{"formula": "Nb2AuAl", "sg": "No. 139", "xc": "GGA-PBEsol", "heat of formation [eV/atom]": -0.35}
{"formula": "Pd5PbAs", "sg": "No. 123", "case": "ε_biax = -0.8% in the (001) plane", "xc": "GGA-PBEsol", "reflectance (589 nm) [%]": 63.65, "589 nm refractive index": 2.859, "optical constant k at λ = 589 nm": 4.070, "193 nm refractive index": 1.577, "optical constant k at λ = 193 nm": 1.768}
{"formula": "Ti2BiSb3", "sg": "Fmm2", "case": "+0.5% biaxial strain in the (001) plane", "xc": "r2SCAN+rVV10", "density of electronic states g(E) within roughly 0.2 eV on either side of the Fermi level [states/eV per atom]": 0.308}
{"formula": "HfSiO4", "sg": "No. 65", "xc": "HSE", "theoretical minimum direct band gap [eV]": 3.567, "shear modulus (VRH average) [GPa]": 148.2, "Young's modulus E in the Hill approximation [GPa]": 376.6, "Poisson's ratio (Hill)": 0.271, "polycrystalline longitudinal sound velocity [km/s]": 7.947, "speed of sound (shear waves, polycrystal) [km/s]": 4.455, "experiment": "HfSiO4 (I41/amd): Young's modulus 297 GPa (powder, nanoindentation)"}
{"formula": "In7GaSe5S3", "sg": "P3m1", "case": "at 3 GPa", "xc": "optB86b-vdW", "theoretical minimum direct band gap [eV]": 0.427}
{"formula": "Mg2HgZnSe3S", "sg": "No. 8", "case": "at 1.5 gigapascals", "xc": "PBE0-1/3", "theoretical minimum direct band gap [eV]": 3.493}
{"formula": "Mg4RhPd2Ag", "sg": "No. 166", "xc": "vdW-DF2", "density of electronic states g(E) within roughly 0.2 eV on either side of the Fermi level [states/eV per atom]": 0.413}
{"formula": "ScMnGa", "sg": "No. 129", "xc": "r²SCAN", "remark": "doubtful", "bulk elastic modulus [GPa]": 80}
{"formula": "Pb2CdSnSe4", "sg": "No. 166", "xc": "BEEF-vdW", "heat of formation [eV/atom]": -0.53}
{"formula": "Al8PAs5Sb2", "sg": "No. 160", "case": "ε_biax = -1% in the (11-20) plane", "xc": "r²SCAN", "V/N [Å³ per atom]": 23.8}
{"formula": "Sc5PtAu4", "sg": "P4/mmm", "xc": "GGA-PBEsol", "theoretical bandgap [eV]": 0.00}
{"formula": "Hf2Ti2NbN5", "sg": "No. 166", "case": "ε_biax = +1.2% in the (0001) plane", "xc": "r²SCAN", "lattice parameter a [Å]": 3.154, "c lattice constant [Å]": 37.61, "mass density [g/cm^3]": 9.469, "average nearest-neighbor distance ⟨dNN⟩ [Å]": 2.194, "minimum first-shell distance around N [Å]": 2.138, "distance from nitrogen to the furthest atom in its first coordination sphere [Å]": 2.261}
{"formula": "RbNiO6I", "sg": "No. 149", "case": "at 1.5 gigapascals", "xc": "r²SCAN", "remark": "doubtful", "hole eff. mass (directional harmonic avg.) [m_e]": 4.016}
{"formula": "Ga4PBi3", "sg": "No. 160", "xc": "PET-MAD-S 1.6 (machine-learned potential)", "C44 [GPa]": 25.98, "Poisson's ratio (Hill)": 0.257, "polycrystalline longitudinal sound velocity [km/s]": 3.543, "speed of sound (shear waves, polycrystal) [km/s]": 2.026, "θD^el [K]": 218.0}
{"formula": "TiWNi2Si2", "sg": "No. 11", "xc": "r²SCAN", "reflectance (589 nm) [%]": 52.33, "589 nm refractive index": 3.582, "optical constant k at λ = 589 nm": 3.010, "193 nm refractive index": 1.897, "optical constant k at λ = 193 nm": 2.021}
{"formula": "Cu4Co8Sn3Si", "sg": "No. 166", "case": "at 8 gigapascals", "xc": "r²SCAN", "theoretical bandgap [eV]": 0.00}
{"formula": "MnFe8Pd2Ni", "sg": "No. 25", "case": "+2.4% [001] uniaxial strain", "xc": "MACE-MPA-0 (machine-learned potential)", "energy relative to the unstrained structure [meV per atom]": 1.632, "tension-positive uniaxial stress [GPa]": 1.821}
{"formula": "K6OSe2", "sg": "No. 164", "xc": "GGA-PBEsol", "heat of formation [eV/atom]": -1.07}
{"formula": "La5Sn4", "sg": "No. 12", "xc": "GGA-PBEsol", "heat of formation [eV/atom]": -0.78}
{"formula": "MoIrNi", "sg": "P21/m", "case": "-1.5% biaxial strain in the (001) plane, other dimensions held", "xc": "SOGGA", "density of electronic states g(E) within roughly 0.2 eV on either side of the Fermi level [states/eV per atom]": 0.735}
{"formula": "TaFeTe2", "sg": "No. 156", "case": "uud state", "xc": "MVS", "maximum site-projected spin moment [μB]": 2.202}
{"formula": "BaBi2O4", "sg": "No. 166", "xc": "vdW-DF2", "remark": "doubtful", "CBM effective mass [m_e]": 4.77}
{"formula": "IrCuS4", "sg": "No. 10", "xc": "PET-MAD-S 1.6 (machine-learned potential)", "lowest zone-center optical phonon frequency (negative if imaginary) [1/cm]": 91.86}
{"formula": "Ru3Co3Ni", "sg": "No. 107", "case": "ε_biax = -4.5% in the (001) plane", "xc": "HSE", "theoretical bandgap [eV]": 0.00}